First-principles data

GGA-PBEsol run on As2CeCoNi (P4/nmm), -2.4% uniaxial deformation along [110] finished: theoretical electronic band gap = 0.00 eV
mBJ run on BeP2 (P2_1/c), under 10 GPa finished: hole eff. mass (directional harmonic avg.) = 0.464 m₀
GGA-PBEsol run on BPd2 (Pnnm) finished: average volume per atom = 12.5 Å³/atom; vs lab value: volume = 12.47 Å³/atom (diffraction)
HSE06 hybrid DFT run on LaMg2O6Ta (R-3), +2% uniaxial deformation along [11-20] (remark: doubtful) finished: hole eff. mass (directional harmonic avg.) = 2.485 m₀
r2SCAN meta-GGA run on NiIn5 (I4/mcm), +0.75% biaxial strain in the (001) plane finished: density of states within about 0.4 eV of the Fermi energy = 0.322 states/eV per atom, energy difference ΔE with respect to the unstrained lattice = 0.524 meV atom⁻¹, mean in-plane normal stress in the tension-positive convention = 0.546 GPa
HSE06 hybrid DFT run on corundum-type V2O3 (R-3c), -0.5% biaxial strain in the (11-20) plane finished: maximum spin magnetic moment on a single atom = 1.897 μ_B; vs lab value: unstrained V2O3 (R-3c): ordered moment = 1.2 μB (for V)
r2SCAN+rVV10 run on Sn2Te3 (R-3m) (remark: doubtful: it relaxed to a cell whose proportions differ from the given one's by over 8%) finished: ΔE_f = -0.20 eV atom⁻¹
Tersoff (force field) run on BeO (P42/mnm), -0.5% biaxial strain in the (001) plane finished: average volume per atom = 7.9 Å³/atom; vs lab value: unstrained BeO (P42/mnm): volume = 6.97 Å³/atom (diffraction)
r2SCAN meta-GGA run on CuSbSr (P6_3/mmc) finished: average volume per atom = 26.2 Å³/atom
PET-MAD-S 1.6 (machine-learned potential) run on Ge5PbSn6 (P3m1) finished: ΔE_f = 0.13 eV atom⁻¹
r2SCAN meta-GGA run on AuMn2RuSb2 (P-4m2), +3% strain along [110], no Poisson relaxation finished: density of states within about 0.2 eV of the Fermi energy = 0.542 states/eV per atom, spin polarization P close to the Fermi level = 14.25 %, maximum spin magnetic moment on a single atom = 4.106 μ_B, energy difference ΔE with respect to the unstrained lattice = 7.043 meV atom⁻¹, uniaxial stress σ (positive in tension) = 3.639 GPa
GGA-PBEsol run on BaCuLuS2Te (Cmcm) finished: ΔE_f = -1.51 eV atom⁻¹
MEAM (force field) run on Fe3Mn2Ni5 (P4/mmm) (remark: without LO-TO splitting) finished: highest Γ-point phonon frequency = 267 cm⁻¹
PET-MAD-S 1.6 (machine-learned potential) run on Ag6BiSbSe4Te4 (P1) finished: ΔE_f = -0.08 eV atom⁻¹
HLE17 run on Bi2NiRuZr2 (I-42d) finished: theoretical electronic band gap = 0.30 eV
GGA-PBEsol run on FeCo5Pd (R3m), -2.4% uniaxial strain along [11-20], other dimensions held finished: density of states within about 0.2 eV of the Fermi energy = 1.072 states/eV per atom, spin polarization P close to the Fermi level = -60.35 %, maximum spin magnetic moment on a single atom = 2.398 μ_B, energy difference ΔE with respect to the unstrained lattice = 8.364 meV atom⁻¹, uniaxial stress σ (positive in tension) = -10.32 GPa
HLE17 run on Co4Ir3Rh (P4mm), under 6 GPa finished: density of states within about 0.2 eV of the Fermi energy = 1.184 states/eV per atom, spin polarization P close to the Fermi level = -40.20 %, maximum spin magnetic moment on a single atom = 1.939 μ_B
PET-OMat-S (machine-learned potential) run on NaRhS2 (P-3m1) finished: bulk elastic modulus = 68 GPa
SOGGA run on KNaPRb (P6_3mc) (remark: without LO-TO splitting) finished: highest Γ-point phonon frequency = 179 cm⁻¹
PET-OMat-S (machine-learned potential) run on TiV5 (P-3m1) finished: lowest zone-centre optic mode frequency (negative when imaginary) = 125.1 cm⁻¹
PBEsol+SOC run on GaU (Cmmm), relaxed from Cmmm finished: density of states within about 0.4 eV of the Fermi energy = 2.011 states/eV per atom, maximum absolute m_orb over all atomic sites = 0.420 μ_B
r2SCAN meta-GGA run on AsHgKLi (R3m) finished: theoretical electronic band gap = 0.00 eV
PET-OMAD-S (machine-learned potential) run on Ag2In2STe3 (C2) finished: average volume per atom = 30.5 Å³/atom
r2SCAN+rVV10 run on Hg2PbS2Se (C2) finished: density ρ = 7.995 g/cm³, mean distance to the closest neighbouring atom = 2.485 Å, lattice parameter a = 7.363 Å, lattice constant b = 4.275 Å, c-axis lattice parameter = 10.04 Å, β (conventional cell) = 98.91 °